At the r²SCAN level, tetragonal LaCu₅Si (space group I4/mcm, #140) shows a formation enthalpy of -0.02 eV atom⁻¹.
At the r²SCAN level, rhombohedral MgMo₂CN₂ (space group R3̄m, #166) shows a formation enthalpy of -0.71 eV atom⁻¹.
At the r2SCAN+rVV10 level, Si3PF (space group Cmc21) shows a formation enthalpy of -0.82 eV atom⁻¹.
According to r²SCAN, triclinic Ca₃MoO₅ (space group P1̄, #2) has a formation enthalpy of -2.79 eV atom⁻¹.
At the r2SCAN+U level, CoMn3O4 (space group Amm2) shows a formation enthalpy of -1.74 eV atom⁻¹.
At the r²SCAN level, tetragonal Nb₃Ru₅B₂ (space group P4/mbm, #127) shows a formation enthalpy of -0.52 eV atom⁻¹.
According to r²SCAN, monoclinic Cr₂ZnGe (space group P2₁/m, #11) has a formation enthalpy of 0.04 eV atom⁻¹.
According to r²SCAN, orthorhombic WMnB (space group Fmmm, #69) has a formation enthalpy of -0.22 eV atom⁻¹.
According to r2SCAN+rVV10, monoclinic RuIrTeO₆ (space group P2₁/c, #14) has a formation enthalpy of -1.10 eV atom⁻¹.
According to r²SCAN, Nb2FeC (space group P63/mmc) has a formation enthalpy of -0.19 eV atom⁻¹.
At the r2SCAN+rVV10 level, triclinic HgBeO₂ (space group P1, #1) shows a formation enthalpy of -1.60 eV atom⁻¹.
According to HSE06+D3, wurtzite boron nitride has a formation enthalpy of -1.36 eV atom⁻¹. In experiments on it, the formation enthalpy is -263.2 kJ/mol (powder, 298.15 K, fluorine bomb calorimetry).
At the r²SCAN level, triclinic Ca₂RhSi (space group P1̄, #2) shows a formation enthalpy of -0.67 eV atom⁻¹.
According to r2SCAN+rVV10, monoclinic Pb₃ZrO₅ (space group P2₁/c, #14) has a formation enthalpy of -2.06 eV atom⁻¹.
According to r2SCAN+U+rVV10, monoclinic Cs₃MnI₆ (space group P2₁/c, #14) has a formation enthalpy of -1.26 eV atom⁻¹.
According to r²SCAN, Ca5GeP2 (space group Cmce) has a formation enthalpy of -1.04 eV atom⁻¹.
At the r2SCAN+rVV10 level, SnTaO4 (space group P2/c) shows a formation enthalpy of -2.50 eV atom⁻¹.
At the r²SCAN level, monoclinic LaAlZrO₅ (space group C2, #5) shows a formation enthalpy of -3.60 eV atom⁻¹.
According to r2SCAN+rVV10, NiPtS2 (space group P4/mbm) has a formation enthalpy of -0.40 eV atom⁻¹.
At the r²SCAN level, rhombohedral Cu₃Co₆Se₈ (space group R3̄m, #166) shows a formation enthalpy of -0.21 eV atom⁻¹.
According to r²SCAN, cubic cobalt(II) telluride (space group F4̄3m, #216) has a formation enthalpy of 0.01 eV atom⁻¹. In experiments on CoTe (P63/mmc), the formation enthalpy is -39 kJ/mol (298 K).
According to r2SCAN+rVV10, Sc2SnTe5 (space group C2/m) has a formation enthalpy of -0.90 eV atom⁻¹.
According to r²SCAN, tetragonal V₂AuGe (space group I4̄m2, #119) has a formation enthalpy of -0.07 eV atom⁻¹.
At the r2SCAN+rVV10 level, triclinic Ga₂Ge₃Bi₅ (space group P1, #1) shows a formation enthalpy of 0.06 eV atom⁻¹.